[PBE] rhombohedral Ga₂Al₂C₃ (R3̄m, #166), (112̄0)-oriented surface, film 5.0 angstroms in thickness: E_vac − E_VBM = 4.71 eV
[PBE] trigonal Pb₂SnS₂Se (P3m1, #156), (112̄0)-oriented surface, film 6.4 angstroms in thickness: E_vac − E_VBM = 4.38 eV
[r²SCAN] rhombohedral lithium gallium telluride (LiGaTe₂) (R3m, #160), (112̄0)-oriented surface, film 11.0 angstroms in thickness: E_vac − E_VBM = 5.46 eV
[r²SCAN] zinc-blende AlP (F-43m), (110) surface, 7.8 Å film: E_vac − E_VBM = 6.05 eV
[PBE] rhombohedral Ga₃Al₂NP₄ (R3m, #160), (112̄0)-oriented surface, film 5.6 angstroms in thickness: E_vac − E_VBM = 5.39 eV
[rev-vdW-DF2] rhombohedral Cd₂SSe (R3m, #160), (112̄0)-oriented surface, film 4.2 angstroms in thickness: E_vac − E_VBM = 5.96 eV
[HSE06@PBE] monoclinic Sn₂Ge₆S₃Se₅ (Pm, #6), sheet, 2-layer slab (remark: doubtful: the reference from which the result counts may be unsound): E_vac − E_VBM = 4.89 eV
[PBEsol+D3(BJ)] silicon dioxide (SiO₂), (100) film, thickness of about 8 Å, with substitution of the outermost O by S: E_vac − E_VBM = 4.36 eV
[RPBE] trigonal copper indium telluride (CuInTe₂) (P3m1, #156), (112̄0)-oriented surface, film 6.6 angstroms in thickness: E_vac − E_VBM = 4.70 eV
[PBE] orthorhombic zirconium diphosphide (ZrP₂) (Pnma, #62), (010)-oriented surface, film 5.2 angstroms in thickness: E_vac − E_VBM = 3.91 eV
[PBEsol] monoclinic Sn₂ZnO₃ (C2/m, #12), (100)-oriented surface, film 13.3 angstroms in thickness: E_vac − E_VBM = 4.81 eV
[PBEsol] B1 potassium fluoride, (110)-oriented surface, film 5.6 angstroms in thickness: E_vac − E_VBM = 5.48 eV; vs measured: KF (Fm-3m): ionisation energy = 10.44 eV (photoelectric threshold)
[PW91] rhombohedral silver indium telluride (AgInTe₂) (R3m, #160), (112̄0)-oriented surface, film 4.4 angstroms in thickness: E_vac − E_VBM = 4.69 eV
[PBE+D3(BJ)] rhombohedral WSSe (R3m, #160), sheet, 3-layer slab (remark: doubtful): E_vac − E_VBM = 3.80 eV
[r²SCAN] Cu₂WP₂Cl₂, neutral chlorine vacancy defect in a sheet, 28-atom supercell (remark: doubtful): E_vac − E_VBM = 4.82 eV
[PBE] Zr2Rh2BiSb (R3m), (11-20) surface, 9.0 Å film: E_vac − E_VBM = 3.98 eV
[HSE06@PBE] SnGeSeTe (P4mm), (110) surface, 11.8 Å film: E_vac − E_VBM = 4.41 eV
[r²SCAN] γ-CuBr (F-43m), (110) surface, 15.8 Å film (remark: doubtful: the cells may differ in a second way, such as a distortion that only some of them made, so their differences needn't come from the stated change): E_vac − E_VBM = 5.24 eV
[r²SCAN] Li4PH (I41/a), (001) surface, 15.1 Å film: E_vac − E_VBM = 3.50 eV
[PBE+D3(BJ)] potassium iodide (KI), (001) film, thickness of about 10 Å, with substitution of the outermost K by Rb: E_vac − E_VBM = 5.39 eV
[PBEsol] B1 lead(II) sulfide, (001)-oriented surface, film 8.8 angstroms in thickness: E_vac − E_VBM = 4.42 eV; vs measured: PbS (Fm-3m): ionisation energy = 5 eV (photoemission threshold)
[LDA] beta-gallium(II) selenide, sheet, 3-layer slab: E_vac − E_VBM = 5.53 eV; vs measured: GaSe (phase not stated): ionisation energy = 5.4 eV
[PBE] beta-Si3N4 (P63/m), (0001) surface, 7.3 Å film: E_vac − E_VBM = 5.90 eV
[HSE06] trigonal copper iodide (CuI) (P3m1, #156), sheet, 1L: E_vac − E_VBM = 5.58 eV; vs measured: CuI (F-43m): ionisation energy = 6 eV (photoemission threshold)
[PBEsol+D3] tetragonal GeSiO₄ (P4̄2₁m, #113), (100)-oriented surface, film 6.5 angstroms in thickness: E_vac − E_VBM = 8.50 eV
[PBE+D3] monoclinic BiSbS₃ (C2/m, #12), sheet, 1L: E_vac − E_VBM = 6.02 eV
[HSEsol] cubic tin(II) telluride, (001)-oriented surface, film 9.6 angstroms in thickness: E_vac − E_VBM = 4.51 eV
[HSE06@PBE] zincblende cadmium telluride (F4̄3m, #216), (110)-oriented surface, film 9.3 angstroms in thickness: E_vac − E_VBM = 5.74 eV; vs measured: ionisation energy = 5.8 eV ((110) face)
[HSE06@PBE] ZrSiN2F2, (010) film, about 7 Å thick (on the ordered crystal's own axes), with Br for the outermost F: E_vac − E_VBM = 6.63 eV
[PBEsol] chalcopyrite CuGaSe2 (I-42d), (110) surface, 7.9 Å film: E_vac − E_VBM = 5.16 eV
[LDA] monoclinic InGaAlN₃ (Cm, #8), (010)-oriented surface, film 9.8 angstroms in thickness: E_vac − E_VBM = 5.55 eV
[rev-vdW-DF2] rhombohedral PbTiCl₆ (R3, #146), sheet, 1L (remark: doubtful): E_vac − E_VBM = 7.74 eV